First-principles data

hexagonal ordered GaSe0.5S0.5 (P-6m2) by DFT (LDA) → bulk modulus 35 GPa
Ag (Fm-3m) by rev-vdW-DF2 → bulk modulus 105 GPa; vs measured: bulk modulus 104 GPa (300 K)
rhombohedral Al2Ga2BP5 (R3m) by GFN1-xTB (tight binding) → bulk modulus 81 GPa
rhombohedral ZnHgSeTe (R3m) by MACE-MPA-0 (machine-learned potential) → bulk modulus 41 GPa
zinc-blende CuBr by MACE-MPA-0 (machine-learned potential) → bulk modulus 39 GPa; vs measured: bulk modulus 38.7 GPa
orthorhombic CuScOTe (Pmm2) by MACE-MPA-0 (machine-learned potential) (remark: doubtful: it relaxed to a cell whose proportions differ from the given one's by over 8%) → bulk modulus 77 GPa
CuAu-ordered Al0.5Ga0.5As by DFT-PBEsol → bulk modulus 72 GPa
RuWO5 (Amm2) by CHGNet 0.3.0 (machine-learned potential) → bulk modulus 170 GPa
rhombohedral ordered RuGe0.25Si0.75 (R3) by PET-OMat-S (machine-learned potential) → bulk modulus 187 GPa
rock-salt ScN by DFT-PBEsol → bulk modulus 214 GPa; vs measured: bulk modulus 221 GPa (powder, synchrotron XRD in a diamond anvil cell to 53.9 GPa)
tetragonal NiCo2Ru (P4/mmm) by MACE-MPA-0 (machine-learned potential) → bulk modulus 224 GPa
monoclinic AlGaY2P4 (Cm) by PET-OMat-S (machine-learned potential) → bulk modulus 43 GPa
Co3Ag (Imm2) by MACE-MPA-0 (machine-learned potential) → bulk modulus 155 GPa
Co4InGa (P-6m2) by MACE-MPA-0 (machine-learned potential) → bulk modulus 167 GPa
trigonal ordered Mg0.5Zn0.5Se (P3m1) by vdW-DF2 → bulk modulus 42 GPa
Zn4Ga2O7 (P63/mmc) by DFT-PBEsol → bulk modulus 165 GPa